[DFT-LDA] WSb2 [Fdd2, no. 43]: DOS within ~0.4 eV of EF = 0.632 states/eV per atom
[r2SCAN meta-GGA] calcite-type MgCO3: atomic volume = 9 Å³ per atom; vs measured: volume 9.31 Å³/atom (diffraction)
[DFT (PBEsol)] Pb3Si4C3Ge4 [R3m, no. 160] (remark: doubtful: it includes the strain energy of another functional's geometry): enthalpy of formation = 0.5 eV per atom
[DFT (PBE)] TaScLi2 [Pmm2, no. 25], uniaxial [100] strain of +1.5%, laterally clamped (remark: doubtful: the average over energy may be far from the value at the Fermi level itself, and can even change the other way): DOS within ~0.2 eV of EF = 0.759 states/eV per atom
[DFT (PBE)] LaScAl2O6 [P-3m1], +1% biaxial strain in the (10-10) plane, other dimensions held: directionally averaged hole effective mass (harmonic mean) = 1.764 m₀, strain energy per atom = 2.853 meV atom⁻¹, avg. in-plane stress (+ = tension) = 3.665 GPa
[DFT (PBEsol)] Co2Ta [Fd-3m, no. 227]: electron spin polarization in an energy window around EF = -20.52 %, largest local spin magnetic moment μ_spin = 0.267 μB
[EAM (force field)] Al3CuPt [P3m1, no. 156], (0001) in-plane biaxial strain of +2% (remark: without LO-TO splitting): highest Γ-point phonon frequency = 312 cm^-1
[r2SCAN meta-GGA] SnSSe [P63mc, no. 186], same cell size and shape as MoSSe (remark: doubtful): DOS within ~0.2 eV of EF = 0.484 states/eV per atom